evGW0 from PBE gives orthorhombic HO2Rb (space group Cmc21) a minimum vertical QP gap in eigenvalue-only self-consistent GW with fixed W (evGW0) of 6.76 eV.
evGW0 from r2SCAN gives tetragonal BaLi2S4Si (space group I-42m) a minimum vertical QP gap in eigenvalue-only self-consistent GW with fixed W (evGW0) of 4.88 eV.
evGW0 from PBE gives monoclinic ClNaO2 (space group C2/c) a minimum vertical QP gap in eigenvalue-only self-consistent GW with fixed W (evGW0) of 6.50 eV.
evGW0 from r2SCAN predicts that RhSbAs (space group P21/c) has a minimum vertical QP gap in eigenvalue-only self-consistent GW with fixed W (evGW0) of 0.89 eV. Experiment gives it a band gap of 0.4 eV (ceramic, 300 to 500 K, thermal gap, approximate, resistivity vs temperature).
evGW0 from r2SCAN gives monoclinic Rb2Te5 (space group C2/m) a minimum vertical QP gap in eigenvalue-only self-consistent GW with fixed W (evGW0) of 1.33 eV.
evGW0 from r2SCAN gives monoclinic O2Sb2Se3Sr2 (space group C2/m) a minimum vertical QP gap in eigenvalue-only self-consistent GW with fixed W (evGW0) of 1.54 eV. In the lab, O2Sb2Se3Sr2 (P21/c) shows an optical gap of 1.72 eV (at an unstated temperature, by diffuse reflectance, on a powder).
evGW0 from r2SCAN gives K2Li2(SeO3)(SeO4) (space group Pc) a minimum vertical QP gap in eigenvalue-only self-consistent GW with fixed W (evGW0) of 7.85 eV.
evGW0 from r2SCAN gives orthorhombic MoO5Te (space group Ima2) a minimum vertical QP gap in eigenvalue-only self-consistent GW with fixed W (evGW0) of 4.44 eV.